Calculated properties

crystal; symmetry; system; functional; remark; result; experiment
clinopyroxene CaZnGe2O6 (001); C2/c; 7.9 Å film; DFT (LDA); -; electron affinity 4.1 eV; -
cubic Ca3Ni4Si4; I-43m; Ni(Si)^×, 33-atom cell; DFT-PBEsol; doubtful: the average over energy may be far from the value at the Fermi level itself, and can even change the other way; density of states within about 0.4 eV of the Fermi level 0.598 states/eV per atom; -
hexagonal Ba3As2P; P-62m; -; DFT (r2SCAN); -; "lattice constant a 8.651 Å; lattice constant c 6.538 Å"; -
orthorhombic LaPSe (110); Pnma; 10.3 Å film; TASK; -; electron affinity 2.5 eV; -
AlB2-type CrB2; P6/mmm; -; DFT-PBEsol; -; "density of states within about 0.4 eV of the Fermi level 0.747 states/eV per atom; spin polarisation near the Fermi level 44.30 %; largest spin moment on one atom 0.630 μB"; ordered moment 0.5 μB (hexagonal C32 (AlB2-type), single crystal, for Cr, neutron scattering)
rhombohedral Ba2MgAu6Si (11-20); R-3m; 13.5 Å film; SG4; -; work function 3.8 eV; -
orthorhombic In6GaPAs6; Imm2; -; TM; -; calculated gap between filled and empty levels 0.077 eV; -
Fe3Al5; P4/mmm; (110) surface, 6.2 Å film; DFT-PBEsol; -; surface energy 2.1 J/m²; -
monoclinic SnPtS2Se2; C2/m; 2D form, 2 layers; r2SCAN+D3(BJ); -; "share of 589 nm light that the free film absorbs 10.65 %; share of 193 nm light that the free film absorbs 23.01 %"; -
tetragonal SrMgGaGe2; I-4m2; Vac(Ge)^×, 25-atom cell; DFT (r2SCAN); -; density of states within about 0.4 eV of the Fermi level 0.252 states/eV per atom; -
orthorhombic CuPS; Pnma; -; optB88-vdW; -; density of states within about 0.4 eV of the Fermi level 0.091 states/eV per atom; -
trigonal Mn6CN2; P-31m; S(N), 1 in 6; MACE-MPA-0 (machine-learned potential); -; substitution energy 1.5 eV; -
Fe2Ni7; P-31m; (0001) surface, 12.0 Å film; BEEF-vdW; -; "density of states within about 0.2 eV of the Fermi level 1.078 states/eV per atom; spin polarisation near the Fermi level -71.65 %; largest spin moment on one atom 2.704 μB"; -
Pd15AgSn4; P4/mmm; neutral Sn vacancy (site 1 of 2), 40-atom cell, from the pure elements; DFT (r2SCAN); -; formation energy 3.3 eV; -
cubic LiBa2RuO6; Fm-3m; -; DFT-PBEsol; doubtful; lowest optical phonon at the zone centre (negative if imaginary) 112.2 cm⁻¹; -
triclinic NbOBr2; P-1; 2D form, 1 layer; TM; -; electron affinity 4.8 eV; -